NaIrTe₂ (#164) | HSE06 hybrid DFT | atomic volume 25.1 Å3/atom
ordered Zr₄Al₀.₅In₀.₅ (#83) | r2SCAN meta-GGA | atomic volume 22.2 Å3/atom
InGa₂N₂As (#44) | r2SCAN meta-GGA | atomic volume 16.0 Å3/atom
Mg4TaVAs6 (Cm) | DFT (PBEsol) | atomic volume 25.4 Å3/atom
ordered In₀.₅Al₀.₅P₀.₇₅As₀.₂₅ (#115), +1.5% strain applied along the [110] axis | GFN1-xTB (tight binding) | atomic volume 24.1 Å3/atom
TaTi₃Sb₂P₂ (#156) | r²SCAN+SOC | atomic volume 18.1 Å3/atom
YNbO₄ (#13), -1.2% strain applied along the [100] axis | r2SCAN meta-GGA | atomic volume 12.2 Å3/atom [experimental value: unstrained YNbO4 (C2/c): volume = 12.22 Å³/atom (diffraction)]
BaGa (#12) | SOGGA11 (remark: doubtful) | atomic volume 45.9 Å3/atom